* ordered Hf0.25Zr0.25Ti0.5O2 (C222), under biaxial strain of +2% in the (100) plane: r2SCAN strain energy 6.287 meV/atom, average of the two in-plane principal stresses (tension taken as positive) 4.101 GPa
* ScN (P63/mmc), -0.75% biaxial strain in the (0001) plane: optB88-vdW V/N 13.3 Å³ per atom; vs measured: unstrained ScN (Fm-3m): volume 10.94 Å³/atom (diffraction)
* GeSn5N8 (Pm), +1.5% shear strain between [001] and [010]: HSE06@PBE (remark: doubtful: the cell may not be fully relaxed) calculated minimum direct energy gap 1.210 eV
* ordered Ga0.2Al0.8P (I-4m2), under biaxial strain of +0.5% in the (001) plane: PBE unit cell dimension a 3.916 Å, c-axis length 27.36 Å, density 2.633 g/cm3, mean distance to the closest neighbouring atom 2.387 Å, shortest Al–X distance (X in the first shell) 2.384 Å, longest center-to-vertex distance in the Al coordination polyhedron 2.388 Å
* Au2Gd3Ir7 (R-3m): PBE+U net spin moment 1.74 μ_B/atom
* Li3Pb (Fm-3m): PW91 mean density of states in a window of roughly ±0.2 eV centred on E_F 0.332 states/eV per atom, mean Fermi velocity ⟨v_F⟩ 8.175 10⁵ m/s, Voigt–Reuss–Hill shear modulus 16.67 GPa, polycrystalline Young's modulus (Hill) 41.25 GPa, elastic tensor component C11 34.25 GPa, elastic tensor component C12 22.12 GPa
* BiSn (Fm-3m): PBE V/N 32.3 Å³ per atom
* O2SnZn (P4mm): SevenNet-l3i5+D3(BJ) (machine-learned potential) (remark: without LO-TO splitting) highest phonon wavenumber at q = 0 (without LO–TO splitting) 499 cm-1